Calculated properties

Formula, Symmetry, measured, Theory, V/N [Å³/atom]
AgNbSe₃, Cmcm, -, DFT-PBEsol, 20.4
Mn₄AlC₂As, P6̄m2, -, MACE-MPA-0 (machine-learned potential), 10.9
V₂Ni₃, Cmcm, -, DFT-PBEsol, 11.3
Cs₂PbO₂, P1̄, -, DFT-PBEsol, 27.9
BaAl2S2Se2, Cccm, -, DFT-PBEsol, 26.6
D019 WIr₃, P6₃/mmc, volume 14.35 Å³/atom (diffraction), DFT-PBEsol, 14.3
SrPdZnGa₂, I4̄m2, -, r2SCAN+D3(BJ), 19.8
Au₂CuSn₃, Cmcm, -, PET-OMAD-S (machine-learned potential), 21.2
ScIrAl2, Cmcm, -, DFT (r2SCAN), 17.2
V₆GaPd, Pm3̄, -, DFT-PBEsol, 13.3
KNaPH, P3m1, -, DFT-PBEsol, 22.3
RaI₄, P1̄, -, DFT (r2SCAN), 46.2
LaAlTaNbO₈, P2, -, hybrid DFT (HSE06), 12.1
Nb₂Mn₃Al, P6₃/mmc, -, DFT (r2SCAN), 14.3
Ru4CoNi2, Fmm2, -, PET-OMat-S (machine-learned potential), 12.5
Ta3B2, P4/mbm, -, DFT-PBEsol, 12.4